Computed values

| Compound | Symmetry | Method | Remark | Average volume per atom [Å³ per atom] | measured |
|---|---|---|---|---|---|
| W$_2$Pt$_6$Cu$_3$Ag | I4mm | EAM (force field) | - | 14.5 | - |
| Ni2Al | Pnma | r2SCAN meta-GGA | - | 11.2 | - |
| Cd2Si2SbPAs2 | C2 | vdW-DF-C09 | - | 24.9 | - |
| Hf$_2$PtS$_2$Se$_4$ | Cm | rev-vdW-DF2 | - | 23.0 | - |
| CsIBr | Cm | PET-OMAD-S (machine-learned potential) | - | 49.4 | - |
| ZrIr2In | I4/mmm | PET-MAD-S 1.6 (machine-learned potential) | - | 17.1 | - |
| ScAsS$_3$ | P2$_1$/m | PET-MAD-S 1.6+D3(BJ) (machine-learned potential) | - | 21.4 | - |
| SbGaO$_3$ | Cm | HSE06 hybrid DFT | - | 13.2 | - |
| A15 Nb$_3$Te | - | DFT (PBEsol) | - | 17.8 | - |
| K5LiSb2 | R-3m | DFT (PBEsol) | - | 36.9 | - |
| Ga$_6$Al$_2$P$_4$Sb$_3$As | Cm | PET-OMat-S (machine-learned potential) | - | 24.3 | - |
| Pb$_2$Cd$_6$Se$_4$Te$_3$S | Fmm2 | DFT (PBEsol) | - | 32.3 | - |
| ZrTiAs | I4/mmm | SCAN+rVV10 | - | 17.5 | - |
| CdIn$_7$Sn | Fmm2 | SevenNet-0 (machine-learned potential) | - | 27.4 | - |
| NbVNi$_{12}$In$_2$ | I4/mmm | DFT (PBEsol) | - | 11.9 | - |
| KTaN$_2$ | I$\bar{4}$2d | r2SCAN meta-GGA | - | 18.3 | - |
| YSc$_4$ | I4/m | r2SCAN meta-GGA | - | 26.6 | - |
| HfCu$_4$Zn$_4$ | I4/mmm | DFT (PBEsol) | - | 13.6 | - |
| Sr$_6$AlInO$_2$ | Fm$\bar{3}$m | r2SCAN meta-GGA | - | 28.0 | - |
| Cs$_2$MgCl$_4$ | I4/mmm | PET-MAD-S 1.6 (machine-learned potential) | - | 31.4 | Cs2MgCl4 (Pnma): volume 34.72 Å³/atom (diffraction) |
| Sc2Te3 | Immm | PET-OMAD-S+D3(BJ) (machine-learned potential) | - | 26.7 | Sc2Te3 (Fddd): volume 29.41 Å³/atom (298 K, diffraction) |
| NbW$_3$S$_7$Se | Cm | rev-vdW-DF2 | - | 18.4 | - |
| Mg$_4$Pt$_2$GaSi | P$\bar{6}$m2 | DFT (PBEsol) | - | 17.2 | - |
| Ca2MnBiO6 | C2/m | r2SCAN+rVV10 | not the ground state | 12.3 | - |
| Sr$_4$Ca$_3$Zn$_2$ | C2/m | DFT (PBEsol) | - | 39.4 | - |
| Ra$_2$AuO$_3$ | Immm | PET-MAD-S 1.6 (machine-learned potential) | - | 19.8 | - |
| VO | P4/nmm | r2SCAN meta-GGA | - | 8.8 | VO (Fm-3m): volume 8.74 Å³/atom (diffraction) |
| lanarkite (Pb$_2$SO$_5$) | - | MACE-MPA-0 (machine-learned potential) | - | 16.8 | volume 15.39 Å³/atom (diffraction) |
| La2Ru2Ir2As3P | C2 | r2SCAN meta-GGA | - | 19.1 | - |
| TiSiO$_4$ | Cmmm | DFT (PBEsol) | - | 9.1 | - |
| WInO$_4$ | P2$_1$/c | r2SCAN meta-GGA | - | 12.2 | - |
| ordered In$_3$Se$_{0.75}$S$_{0.25}$ | R$\bar{3}$m | r2SCAN meta-GGA | - | 26.4 | - |